1. SiGe3H, 2D sheet: DFT (LDA) ionization potential 4.42 eV
2. rhombohedral In5P4Sb (11-20) surface [R3m], d_slab = 6.4 Å: vdW-DF-cx ionization potential 5.03 eV
3. Al2SeS [R3m], sheet, 1 layer: optB88-vdW (remark: doubtful) ionization potential 6.30 eV
4. cuprite Cu2O (111) surface, d_slab = 7.4 Å: DFT-PBEsol ionization potential 4.91 eV [observed: ionisation energy = 5.78 eV ((111) face, 90 K, 6 eV laser photoemission)]
5. trigonal SnGe3 (11-20) surface [P3m1], 4.2-Å-thick slab passivated with hydrogen: DFT (LDA) ionization potential 5.44 eV
6. trigonal InGa2SbAs2 (11-20) surface [P3m1], d_slab = 8.6 Å: DFT (LDA) ionization potential 4.92 eV
7. rhombohedral InGaAl2P4 (11-20) surface [R3m], d_slab = 9.8 Å: DFT-r2SCAN ionization potential 5.73 eV
8. orthorhombic Cd5S4Se (100) surface [Imm2], d_slab = 4.2 Å: PBEsol+D3 ionization potential 5.98 eV
9. trigonal HgZnSe2 (11-20) surface [P3m1], d_slab = 6.2 Å: DFT-PBE ionization potential 5.61 eV
10. zinc-blende SnC (110) surface, 5.3-Å-thick slab passivated with hydrogen: DFT-PBE ionization potential 4.62 eV
11. orthorhombic Ge2SSe [Pmc21], 2D sheet, 3 layers thick: DFT (LDA) (remark: doubtful) ionization potential 5.03 eV [observed: Ge2SSe (alloy, Pnma): ionisation energy = 5.6 eV (XPS)]
12. M'-YTaO4 (010) surface, d_slab = 16.3 Å: DFT-PBEsol ionization potential 7.63 eV
13. orthorhombic Ge2N2O (010) surface [Cmc21], d_slab = 11.6 Å: PBE0@PBE ionization potential 7.89 eV
14. trigonal Al2AsSb (11-20) surface [P3m1], d_slab = 10.4 Å: DFT-HSE06 ionization potential 5.42 eV
15. rutile HfO2 (001) surface, d_slab = 6.4 Å: RPBE ionization potential 6.07 eV
16. trigonal Mg3P2 (11-20) surface [P-3m1], d_slab = 12.4 Å: DFT-PBEsol ionization potential 4.32 eV